Computed values

In experiments on ZrO2 (ZrO2 type, 7-coordinated, P21/c), the bulk modulus is 210 GPa. According to DFT-PBEsol, tetragonal ZrO2 has a compression modulus of 189 GPa.

At the DFT-HSE06 level, ZrSrAs2O8 [C2/m] shows a compression modulus of 55 GPa.

According to DFT-PBEsol, YZrN2 [P4/mmm] has a compression modulus of 219 GPa.

According to DFT-PBEsol, Ga4Pt3Sr [P4/mmm] has a compression modulus of 112 GPa.

According to DFT-r2SCAN, NiCoSi [Pnma] has a compression modulus of 236 GPa.

According to PET-OMat-S (machine-learned potential), SrBa2Cl6 [Immm] has a compression modulus of 30 GPa.

According to DFT-PBEsol, Sr3Ba3Ge2O2 [R-3m] has a compression modulus of 46 GPa.

According to SevenNet-l3i5 (machine-learned potential), AgYOSe [R-3m] has a compression modulus of 83 GPa.

At the DFT-r2SCAN level, BiAlCdTe [Cm] shows a compression modulus of 42 GPa.

At the SevenNet-0 (machine-learned potential) level, NaHfZr2O6 [Cm] shows a compression modulus of 124 GPa.

Experiment gives SiO2 (P42/mnm) a bulk modulus of 309.9 GPa (rutile-type (stishovite), 300 K, X-ray diffraction in diamond anvil cell). At the rigid-ion Morse (force field) level, rutile-type SiO2 shows a compression modulus of 297 GPa.

At the DFT-r2SCAN level, SnInNi2Co2Sb2 [Pmm2] shows a compression modulus of 129 GPa.